First-principles data

Crystal & Space group & System & observed & Functional & Remark & Result \\
\hline
ScSbNi2O6 & R3 & V substituting for Ni (site 2 of 2), 1 in 8 & - & PBEsol & doubtful: two programs disagree under PBEsol & largest spin moment on one atom 1.900 μB \\
Sn5S6Se4 & C2/m & sheet, 2 layers & bulk SnS1.2Se0.8 (alloy, P-3m1): optical gap 1.71 eV (300 K, piezoreflectance) & HISS & - & calculated smallest direct gap 2.091 eV \\
Sc5Bi4Se & - & (001) thin film, with a thickness of about 15 Å, orientation given in the ordered crystal's own axes & - & optPBE-vdW & - & calculated band gap 0.00 eV \\
(010)-oriented orthorhombic YAsSe surface & Pnma & film thickness 3.9 Å & - & vdW-DF & doubtful: it includes the strain energy of another functional's geometry & surface energy 0.40 J/m2 \\
(010)-oriented triclinic Ta10Nb3 surface & P-1 & film thickness 16.2 Å & - & r²SCAN & - & density of states within about 0.2 eV of the Fermi level 1.258 states/eV per atom \\
monoclinic Na5NpO6 & C2/m & K incorporated on the Na sublattice (site 3 of 3), 1-in-15 replacement & - & PBEsol & - & substitution energy 0.57 eV \\
V4WRu & - & (110) thin film, ca. 8 Å thick, outermost ruthenium exchanged for iron & - & HSE12 & - & work function 4.83 eV \\
trigonal NiAl (nickel monoaluminide) & P3m1 & Fe incorporated on the Ni sublattice (site 2 of 3), x_Fe = 16.7% & - & rSCAN & - & density of states within about 0.4 eV of the Fermi level 0.572 states/eV per atom; spin polarisation near the Fermi level -18.27 %; net spin moment of the cell 3.035 μB; largest spin moment on one atom 2.798 μB \\
monoclinic Ge2N2O & Cm & Zn incorporated on the Ge sublattice, 1-in-12 replacement & - & r²SCAN & - & net spin moment of the cell 2 μB; largest spin moment on one atom 0.631 μB \\
chalcopyrite zinc germanium phosphide & - & Ru incorporated on the Zn sublattice, 1-in-8 replacement & - & MACE-MPA-0 (machine-learned potential) & - & substitution energy 0.49 eV \\
MgZnTe2 & Pna21 & (100) surface, 11.4 Å film & - & LDA & - & ionization energy 5.71 eV \\
tetragonal Sc2CuAl & P4/mmm & - & - & r²SCAN & - & lattice constant a 3.249 Å; lattice constant c 6.914 Å \\
(0001)-oriented trigonal Ti6Al2O surface & P-3m1 & film thickness 13.9 Å & - & r²SCAN & - & mean distance to the nearest neighbour 2.254 Å; distance between the film's outermost nuclei 11.87 Å; shortest distance between two atoms 2.074 Å \\
Pt3Ni5Ge3Si5 & Cm & Ru substituting for Ni (next to 3 Ge, 3 Ni, 1 Pt and 3 Si), 1 in 10 & - & r2SCAN+rVV10 & doubtful: it includes the strain energy of another functional's geometry & substitution energy -0.32 eV \\
AcCd2BiO6 & R3 & Au substituting for Cd (site 2 of 2), 1 in 6 & - & SG4 & - & substitution energy 2.73 eV \\
monoclinic MgGeNb2O8 & Cm & Sn incorporated on the Nb sublattice (site 2 of 2), 1-in-8 replacement & - & TM & - & calculated widest gap near the Fermi level 2.651 eV; calculated gap between filled and empty levels 0.588 eV \\
Mg2ScPd2 & P-3m1 & (0001) surface, 11.0 Å film & - & PBEsol & doubtful & work function 3.44 eV \\
IrNi5 & Cm & - & - & PET-OMat-S (machine-learned potential) & - & shear modulus (Hill average) 80.25 GPa; Young's modulus (Hill average) 214.1 GPa; Poisson's ratio (Hill average) 0.334; longitudinal speed of sound in a polycrystal 5.261 km/s; transverse speed of sound in a polycrystal 2.628 km/s; elastic Debye temperature 388.1 K \\
(10-10)-oriented trigonal CoAl5 surface & P-3m1 & film thickness 7.3 Å & - & PBEsol & - & net moment 0.05 μB/atom \\
rhombohedral Cd7STe6 & R3m & - & - & r2SCANh & - & calculated widest gap near the Fermi level 1.293 eV; calculated gap between filled and empty levels 1.293 eV \\
MgLaCu2 & P63/mmc & (10-10) surface, 7.9 Å film & - & r2SCAN+SOC & doubtful: it includes the strain energy of another functional's geometry & surface energy 1.22 J/m2 \\
Sc4C2F3 & P-3m1 & - & - & rVV10 & - & elastic constant C33 70.53 GPa; elastic constant C44 20.35 GPa; Poisson's ratio (Hill average) 0.246 \\
(001)-oriented monoclinic Ti2W2C3 surface & C2/m & film thickness 5.1 Å & - & PBEsol & - & work function 4.38 eV \\
rhombohedral Cu3Al4 & R3m & - & - & EAM (force field) & - & volume 13.6 Å³/atom \\